With r²SCAN+U, we obtain for Ba2CoO4 (space group No. 14) (remark: without LO-TO splitting) an ω_max(Γ) of 713 cm⁻¹.
With r²SCAN+rVV10, we obtain for MgBr2 (space group P-3m1) (remark: without LO-TO splitting) an ω_max(Γ) of 304 cm⁻¹.
Calculations on Ag5O10P2 (space group No. 2) with PBEsol+U (remark: has imaginary modes; without LO-TO splitting) yield an ω_max(Γ) of 1007 cm⁻¹.
With r²SCAN, we obtain for Fe6GaGe (space group No. 123) (remark: without LO-TO splitting) an ω_max(Γ) of 307 cm⁻¹.
Calculations on Bi2ClInS4 (space group No. 12) with r²SCAN+rVV10 (remark: without LO-TO splitting) yield an ω_max(Γ) of 300 cm⁻¹.
Calculations on bradleyite (CMgNa3O7P) with r²SCAN (remark: without LO-TO splitting) yield an ω_max(Γ) of 1543 cm⁻¹.
Calculations on F6HfPb (space group No. 67) with r²SCAN (remark: has imaginary modes; without LO-TO splitting) yield an ω_max(Γ) of 568 cm⁻¹.
Calculations on KGaAs2O7 (space group P-1) with r²SCAN (remark: has imaginary modes; without LO-TO splitting) yield an ω_max(Γ) of 972 cm⁻¹.
With r²SCAN, we obtain for C16 NiZr2 (space group No. 140) (remark: without LO-TO splitting) an ω_max(Γ) of 207 cm⁻¹.
Calculations on C6H8CoO4 (space group C2/c) with r²SCAN+rVV10 (remark: without LO-TO splitting) yield an ω_max(Γ) of 3107 cm⁻¹.
With r²SCAN+rVV10, we obtain for AgCr2Te4 (space group No. 227) (remark: without LO-TO splitting) an ω_max(Γ) of 243 cm⁻¹.
Calculations on L10 CoNi with r²SCAN (remark: without LO-TO splitting) yield an ω_max(Γ) of 276 cm⁻¹.
With r²SCAN, we obtain for Na2O3Si (space group No. 36) (remark: without LO-TO splitting) an ω_max(Γ) of 1022 cm⁻¹.
Calculations on BaCO3 (space group C2/c) with r²SCAN (remark: without LO-TO splitting) yield an ω_max(Γ) of 1458 cm⁻¹. As measured, BaCO3 (Pnma) has a highest zone-centre phonon of 1520 cm⁻¹ (unpolarised Raman).
Calculations on PuOSe (space group P4/nmm) with r²SCAN (remark: has imaginary modes; without LO-TO splitting) yield an ω_max(Γ) of 459 cm⁻¹.
With r²SCAN, we obtain for GdGeTi (space group No. 139) (remark: without LO-TO splitting) an ω_max(Γ) of 250 cm⁻¹.
With r²SCAN, we obtain for Cl3O7Pr3Si2 (space group No. 4) (remark: without LO-TO splitting) an ω_max(Γ) of 1066 cm⁻¹.
Calculations on cervantite (O2Sb) with r²SCAN (remark: without LO-TO splitting) yield an ω_max(Γ) of 809 cm⁻¹.
With r²SCAN, we obtain for BaNb2O6 (space group P-31m) (remark: has imaginary modes; without LO-TO splitting) an ω_max(Γ) of 751 cm⁻¹.
With PBEsol+U, we obtain for Ba2O9V3 (space group No. 4) (remark: without LO-TO splitting) an ω_max(Γ) of 913 cm⁻¹.
With r²SCAN, we obtain for DyK3O8V2 (space group No. 164) (remark: without LO-TO splitting) an ω_max(Γ) of 966 cm⁻¹.
With r²SCAN+U, we obtain for Cr2Ga4O9 (space group No. 165) (remark: without LO-TO splitting) an ω_max(Γ) of 711 cm⁻¹.
With r²SCAN+U+rVV10, we obtain for NaMo6Cl13 (space group P-1) (remark: without LO-TO splitting) an ω_max(Γ) of 391 cm⁻¹.
Calculations on F6Rb3Y (space group No. 225) with r²SCAN (remark: has imaginary modes; without LO-TO splitting) yield an ω_max(Γ) of 505 cm⁻¹.
With r²SCAN, we obtain for Y2Si(PO4)2(P2O7) (space group P21212) (remark: without LO-TO splitting) an ω_max(Γ) of 1239 cm⁻¹.
Calculations on Au5F21Y2 (space group No. 13) with r²SCAN (remark: has imaginary modes; without LO-TO splitting) yield an ω_max(Γ) of 661 cm⁻¹.
With r²SCAN, we obtain for Mn2S4V (space group No. 2) (remark: without LO-TO splitting) an ω_max(Γ) of 349 cm⁻¹.
Calculations on cubic I6Rb2Sn with r²SCAN+rVV10 (remark: has imaginary modes; without LO-TO splitting) yield an ω_max(Γ) of 166 cm⁻¹.
With r²SCAN+rVV10, we obtain for As2SSe2 (space group No. 12) (remark: without LO-TO splitting) an ω_max(Γ) of 335 cm⁻¹.
Calculations on InNb2Rh2Sb (space group No. 122) with r²SCAN (remark: without LO-TO splitting) yield an ω_max(Γ) of 236 cm⁻¹.
With r²SCAN+U, we obtain for ludwigite-type AlBNi2O5 (remark: without LO-TO splitting) an ω_max(Γ) of 1394 cm⁻¹.
Calculations on N3RuSr (space group No. 10) with r²SCAN (remark: without LO-TO splitting) yield an ω_max(Γ) of 1644 cm⁻¹.